Simulation summary

tetragonal PdTiGe (P4/nmm) by DFT-PBEsol => computed E$_{gap}$ 0.00 eV
monoclinic Pb$_{2}$MnS$_{3}$ (C2/m) by DFT-PBEsol => E$_{f}$ -0.49 eV atom⁻¹
rock-salt ZrN (Fm-3m) by DFT-PBE => V/N 12.3 Å³ per atom [experiment: volume = 11.99 Å³/atom (diffraction)]
Pb2BiNbO6 (Pmm2) by rev-vdW-DF2 => effective mass of electrons 0.54 m₀
tetragonal SnZnS$_{2}$ (P4/mmm) by DFT-PBE => density of states N(E) averaged over approximately E$_{F}$ ± 0.4 eV 0.282 states/eV per atom
cubic FeCo (Pm-3m), on the lattice of BeCo by MACE-MPA-0 (machine-learned potential) => VRH shear modulus G 179.4 GPa, polycrystalline Young's modulus (Hill) 468.2 GPa, stiffness matrix element C11 468.2 GPa, stiffness matrix element C12 365.2 GPa, stiffness matrix element C44 385.0 GPa, Poisson's ratio (Hill) 0.305
tetragonal SrZnPF (P4/nmm) by HSE06@PBE => computed E$_{gap}$ 1.67 eV
orthorhombic Sr$_{2}$TiSnO$_{6}$ (Amm2) by HSEsol => computed lowest direct bandgap 4.626 eV
tetragonal GeO$_{2}$ (I-4m2) by DFT-PBE => lattice parameter a 9.109 Å, c-axis lattice parameter 5.121 Å, density 3.271 g cm⁻³, ⟨d$_{NN}$⟩ 1.766 Å, minimum Ge–neighbor distance d$_{min}$ 1.763 Å [experiment: GeO2 (amorphous): density = 3600 kg/m³]
orthorhombic PtNi$_{5}$ (Cmmm), +1% uniaxial strain along [001] by BLYP => density of states N(E) averaged over approximately E$_{F}$ ± 0.2 eV 1.618 states/eV per atom, degree of spin polarisation around E$_{F}$ -76.95 %, largest local magnetic moment (spin contribution) 0.679 μB
monoclinic TiCl$_{4}$ (P2/c), -2.4% biaxial strain in the (001) plane by PBE+D3(BJ) => lattice parameter a 5.966 Å, b-axis lattice constant 7.042 Å, c-axis lattice parameter 5.931 Å, density 2.597 g cm⁻³, ⟨d$_{NN}$⟩ 2.256 Å, distance from chlorine to the closest atom in its first coordination shell 2.187 Å [experiment: unstrained TiCl4 (P21/c): density = 2.06 g/cm³ (solid state)]
rhombohedral Sc$_{4}$GaN$_{5}$ (R-3m) by DFT-PBE => V/N 11.1 Å³ per atom
cubic RhCo (Pm-3m) by DFT-PBEsol => density of states N(E) averaged over approximately E$_{F}$ ± 0.2 eV 1.616 states/eV per atom, mean Fermi speed 2.837 10⁵ m/s, degree of spin polarisation around E$_{F}$ -68.95 %, largest local magnetic moment (spin contribution) 2.052 μB
cubic Rb$_{2}$LiGdCl$_{6}$ (Fm-3m) by PBE+U => magnetic moment per atom 0.70 μB per atom
monoclinic Si$_{2}$GeC (Cm), +2% uniaxial strain along [010], other dimensions held by DFT-PBEsol => density of states N(E) averaged over approximately E$_{F}$ ± 0.2 eV 0.158 states/eV per atom, strain energy 2.876 meV atom⁻¹, uniaxial normal stress (compression negative) 3.380 GPa
27R-SiC (R3m), -2.4% biaxial strain in the (0001) plane by GFN1-xTB (tight binding) => effective mass of electrons 0.55 m₀ [experiment: unstrained SiC (phase not stated): electron mass = 0.6 m_e]
Ga4PAsSb2 (P1), Cm order with 54% unlike pairs by DFT-PBE => computed E$_{gap}$ 0.00 eV
VO2 (P42/mnm), on the lattice of SnO2 by DFT-PBE => density of states N(E) averaged over approximately E$_{F}$ ± 0.2 eV 1.065 states/eV per atom, degree of spin polarisation around E$_{F}$ 100 %, largest local magnetic moment (spin contribution) 1.067 μB
orthorhombic Ru$_{3}$Co$_{2}$NiCu$_{2}$ (C222) by revPBE (remark: doubtful: it includes the strain energy of another functional's geometry) => E$_{f}$ 0.26 eV atom⁻¹
rhombohedral Zr$_{4}$TiO$_{10}$ (R-3m) by SevenNet-l3i5 (machine-learned potential) => V/N 11.0 Å³ per atom
rhombohedral Al$_{8}$P$_{7}$Sb (R3m) by DFT-PBE => density 2.631 g cm⁻³, ⟨d$_{NN}$⟩ 2.397 Å, lattice parameter a 3.949 Å, c-axis lattice parameter 77.72 Å, average Sb-site bond length (4 nearest neighbors) 2.593 Å
monoclinic CoNi$_{3}$Ge$_{2}$Si$_{2}$ (Pm) by DFT-PBEsol => E$_{f}$ -0.48 eV atom⁻¹
orthorhombic SrTiSi$_{2}$ (Pmc2$_{1}$) by PET-OMAD-S (machine-learned potential) => bulk modulus K 61 GPa
orthorhombic ZrSi$_{2}$O$_{6}$ (C222), at 4.5 GPa by HSE06@PBE => computed lowest direct bandgap 7.081 eV